Calculated properties

[DFT-LDA] TiSi2C3 (space group Pmm2) (remark: doubtful: it includes the strain energy of another functional's geometry): formation energy per atom = -0.1 eV per atom
[GGA-PBEsol] WMoRh2 (space group Cmmm): mean atomic volume = 14 A^3/atom
[r²SCAN] β-HgS (space group F-43m), +1% uniaxial strain along [001]: mean atomic volume = 26 A^3/atom; vs experimental value: unstrained HgS (F-43m): volume 25.05 Å³/atom (diffraction)
[DFT-LDA] SrLuZn2Ga2 (space group P-3m1): formation energy per atom = -0.5 eV per atom
[PET-OMat-S (machine-learned potential)] Hg2GeSiAs4 (space group I-4), -2% uniaxial strain along [001]: mean atomic volume = 26 A^3/atom
[PET-OMat-S (machine-learned potential)] TaPd (space group P4/nmm): frequency of the lowest Γ-point optical mode (negative values denote imaginary frequencies) = 123.5 cm-1
[GGA-PBEsol] ZrCu2Sn2 (space group I4/mmm): formation energy per atom = -0.1 eV per atom
[HSEsol] B7N4P3 (space group I-4m2): computed bandgap energy = 1.5 eV
[HSE] In2Al2P3Sb (space group Cm): computed smallest direct gap = 1.405 eV
[GGA-PBEsol] SrPd2P2 (space group P4/mmm): mean atomic volume = 17 A^3/atom; vs experimental value: SrPd2P2 (I4/mmm): volume 17.48 Å³/atom (diffraction)
[r²SCAN] OsSi4P4 (space group P1) (remark: without LO-TO splitting): top zone-centre optical mode = 530 cm-1
[CAM-B3LYP] MgHg2Se2Te (space group Imm2): mean atomic volume = 31 A^3/atom
[PET-OMAD-S+D3(BJ) (machine-learned potential)] LaYW2N6 (space group Amm2): mean atomic volume = 14 A^3/atom
[r²SCAN] Rb4AuBr3 (space group Cmmm) (remark: doubtful): effective mass of electrons = 0.85 m0
[DFT-LDA] Al5P2AsN2 (space group I-4m2): static dielectric constant κ = 13
[r2SCAN+rVV10] CaZrPbO5 (space group P-1): mean atomic volume = 14 A^3/atom
[revM06] cesium lead tribromide (space group I4/mcm), (110) plane strained biaxially by +0.8%: computed bandgap energy = 4.1 eV
[r2SCAN+D4] Li8SF6 (space group R-3): mean atomic volume = 10 A^3/atom
[GGA-PBEsol] SrAg2Au2 (space group I4/mmm): ρ × λ parallel to the c axis = 9.805 10⁻¹⁶ Ω m²
[optB88-vdW] caesium calcium bromide (space group P4/mbm) (remark: doubtful: it includes the strain energy of another functional's geometry): formation energy per atom = -2.4 eV per atom
[DFT-LDA] magnesium telluride (space group R3m), under 1.5 GPa: computed bandgap energy = 2.6 eV; vs experimental value: MgTe (F-43m) at ambient pressure: band gap 3.67 eV (2 K)
[DFT-LDA] rock-salt ZnO (space group Fm-3m), +1% uniaxial strain along [001] (remark: without LO-TO splitting): top zone-centre optical mode = 258 cm-1; vs experimental value: ZnO (P63mc): highest zone-centre phonon 552 cm⁻¹ (the silent B1 mode, at 10 K, by inelastic neutron scattering, on a single crystal)
[PET-OMat-S (machine-learned potential)] Ta4Ga2CN (space group P-3m1): formation energy per atom = -0.6 eV per atom
[PBEsol0+SOC] LiSc2NbO6 (space group R3), (0001) plane strained biaxially by +3%: computed smallest direct gap = 6.119 eV, elastic strain energy = 20.68 meV/atom, ⟨σ∥⟩ (tension positive) = 9.493 GPa
[r2SCAN+rVV10] Sn2S3Se (space group Pm): mean atomic volume = 24 A^3/atom
[GGA-PBEsol] LaYPt2 (space group Amm2), +1.6% biaxial strain in the (001) plane: frequency of the lowest Γ-point optical mode (negative values denote imaginary frequencies) = 64.20 cm-1
[GGA-PBEsol] Zn6S5Se (space group R3m) (remark: without LO-TO splitting): top zone-centre optical mode = 336 cm-1
[r²SCAN] Sr3Ca5As4 (space group C2): mean atomic volume = 29 A^3/atom
[optB88-vdW+U] chromium diphosphide (space group P63/mmc): mean atomic volume = 15 A^3/atom
[rVV10] L12 NbCo3: computed bandgap energy = 0.0 eV
[GGA-PBEsol] KCuH2 (space group I-42d): frequency of the lowest Γ-point optical mode (negative values denote imaginary frequencies) = 78.78 cm-1, ε∞ (isotropic average) = 5.502, direction-averaged n(0) = 2.346, birefringence Δn (ne − no) = 0.013
[rVV10] Sn2O3 (space group C2/m): frequency of the lowest Γ-point optical mode (negative values denote imaginary frequencies) = 61.97 cm-1